compound, space group, experiment, method, cell volume per atom [Å³ per atom]
C5H5ClIN, P21/m, "volume 14.63 Å³/atom (295 K, diffraction)", PET-MAD-S 1.6+D3(BJ) (machine-learned potential), 14.1
CuF₆Y, R3̄, -, LDA+U, 12.4